Q: What does r2SCAN give for ScBO3 (Cmcm)?
A: The K_0 is 196 GPa.
In experiments on ScBO3 (R-3c), the bulk modulus is 166 GPa (synchrotron powder XRD in a diamond anvil cell at room temperature).

Task: estimate the r2SCAN result for Sc2IrO6 (P42/mnm).
Answer: K_0 195 GPa